Calculated properties

DFT-HSE06 gives Sm2MnTcO6 (space group P21/c) a cell volume per atom of 12 Å³ per atom.
When Cr2O3 (R-3c) is measured, the volume is 9.64 Å³/atom (diffraction). r2SCAN+U gives chromium sesquioxide (space group R-3, rhombohedral) a cell volume per atom of 10 Å³ per atom.
DFT-r2SCAN gives Cs3Nb4S8 (space group P-6) an E_f of -1.4 eV/atom.
r2SCAN+U gives CuNi2O3 (space group C2/c) a theoretical smallest direct gap of 1.31 eV.
DFT-r2SCAN predicts that LiGd2MgAl2 (space group C2/m) has a calculated density of 4.96 g/cm3, a decomposition energy (negative if stable) of 36 meV/atom, a cohesion energy of 3.38 eV/atom and a N(E_F) of 0.41 per eV per atom.
DFT-r2SCAN gives Bi1 Li1 Mo2 O8 (space group I-4m2, tetragonal) a theoretical smallest direct gap of 3.85 eV.
DFT-PBE gives Cs3 Na1 Sn4 (space group C2/c, monoclinic) a cell volume per atom of 53 Å³ per atom.
r2SCAN+U gives NaTiF4 (space group P21/c) an E_f of -3.5 eV/atom.